DFT results

- Pt3Zn, (111)-cut slab, about 9 Å thick, with Al for the outermost Zn: WC D(E) averaged from about 0.2 eV below to about 0.2 eV above EF 0.851 states/eV per atom
- TaVN2 (P-6m2, no. 187): GGA-PBEsol (remark: doubtful) D(E) averaged from about 0.2 eV below to about 0.2 eV above EF 0.088 states/eV per atom
- Ta5Nb(1 0 0) slab (P2/m, no. 10), 11.4 Å film: GGA-PBEsol surface energy σ 2.9 J/m^2
- BaCu(10-10) slab (P63/mmc, no. 194), 11.6 Å film: PBE+D3(BJ) calculated band gap 0.0 eV
- SnSSe (P3m1, no. 156), P_Se (site 2 of 3), 1 in 12: LAK (remark: doubtful: the moment doesn't fit the electron count, so bands are partly filled on this k-mesh) net spin magnetic moment per cell 0.778 μ_B, maximum site-projected spin moment 0.155 μ_B
- Ta2Sn2Se7S, isolated sheet: r²SCAN (remark: doubtful) work function φ 5.3 eV
- InSb-I(1 1 0) slab, 13.8 Å film: LAK ionization energy 4.7 eV [experiment: ionisation energy 4.77 eV (single crystal, (110) face, 300 K, p-type, 5e14 cm-3, photoelectric emission)]
- Ba3SiO5 (I4/mcm, no. 140): rigid-ion Morse (force field) V/N 17 Å^3/atom [experiment: volume 16.62 Å³/atom (diffraction)]